First-principles data

At the G₀W₀@r2SCAN level, Kurrol's salt (NaPO3) (space group P21/c) shows a calculated band gap by G0W0 of 9.16 eV.

As measured, Zn4B6O12Se (I-43m) has a band gap of 4.42 eV (optical). At the G₀W₀@r2SCAN level, Zn4B6O12Se (space group I-43m, no. 217) shows a calculated band gap by G0W0 of 7.27 eV.

In the lab, GaAgTe2 (I-42d) shows a band gap of 1.32 eV (chalcopyrite, 300 K). According to G₀W₀@r2SCAN, chalcopyrite GaAgTe2 has a calculated band gap by G0W0 of 1.41 eV.

At the G₀W₀@r2SCAN level, PbPo (space group Fm-3m, no. 225) shows a calculated band gap by G0W0 of 0.73 eV.

At the G₀W₀@r2SCAN level, RbInTe (space group Pnma) shows a calculated band gap by G0W0 of 1.73 eV.

At the G₀W₀@r2SCAN level, Tb3NS3 (space group Pnma) (remark: 4f levels left out) shows a calculated band gap by G0W0 of 2.58 eV.

At the G₀W₀@r2SCAN level, Bi2O2Se (space group I4/mmm, no. 139) shows a calculated band gap by G0W0 of 1.24 eV.

According to G₀W₀@r2SCAN, BaS2C2N2 (space group C2/c, no. 15) has a calculated band gap by G0W0 of 6.69 eV.

According to G₀W₀@r2SCAN, magnesium cadmium telluride (MgCdTe2) (space group P-4m2, no. 115) has a calculated band gap by G0W0 of 2.85 eV.

Measurements on SrGeO3 (cubic perovskite, Pm-3m) find a band gap of 2.7 eV. According to G₀W₀@r2SCAN, SrGeO3 (space group P2_1/c, no. 14) has a calculated band gap by G0W0 of 6.19 eV.

At the G₀W₀@r2SCAN level, Y3Ge6N11 (space group P4bm, no. 100) shows a calculated band gap by G0W0 of 4.30 eV.

At the G₀W₀@r2SCAN level, GaCdSbTe (space group R3m, no. 160) shows a calculated band gap by G0W0 of 0.71 eV.

According to G₀W₀@r2SCAN, Li2HgSiO4 (space group I-42m) has a calculated band gap by G0W0 of 3.49 eV.

According to G₀W₀@r2SCAN, Ca2GeO4 (space group Imma, no. 74) has a calculated band gap by G0W0 of 6.00 eV.

According to G₀W₀@r2SCAN, zinc tantalum oxide (ZnTaO4) (space group P-1, no. 2) has a calculated band gap by G0W0 of 4.88 eV.

According to G₀W₀@r2SCAN, Cd4TeSe2S (space group I-42m, no. 121) (against: CdTe) has a calculated band gap by G0W0 of 1.77 eV.

At the G₀W₀@r2SCAN level, Nd2Pt2O7 (space group Fd-3m) (remark: 4f levels left out) shows a calculated band gap by G0W0 of 2.66 eV.

Measurements on WSeS (P3m1) find an optical gap of 1.89 eV (film, 1 layer, 4 K, reflectance contrast and photoluminescence). According to G₀W₀@r2SCAN, WSeS (space group P-3m1, no. 164) has a calculated band gap by G0W0 of 1.41 eV.

According to G₀W₀@r2SCAN, barium tantalum oxide (Ba2Ta2O7) (space group Cmcm, no. 63) (atoms: as cut) has a calculated band gap by G0W0 of 4.93 eV.

At the G₀W₀@r2SCAN level, gallium aluminum antimonide (GaAlSb2) (space group I-42d, no. 122) shows a calculated band gap by G0W0 of 1.55 eV.

According to G₀W₀@r2SCAN, pyrochlore Sn2Er2O7 (remark: 4f levels left out) has a calculated band gap by G0W0 of 5.18 eV.

According to G₀W₀@r2SCAN, dysprosium gallium oxide (Dy3GaO6) (space group Cmc2_1, no. 36) (remark: 4f levels left out) has a calculated band gap by G0W0 of 5.97 eV.

At the G₀W₀@r2SCAN level, Bi2(SeO3)2(SeO4) (space group C2/c) shows a calculated band gap by G0W0 of 5.72 eV.

According to G₀W₀@r2SCAN, CdTc2O8 (space group P-3m1) has a calculated band gap by G0W0 of 6.04 eV.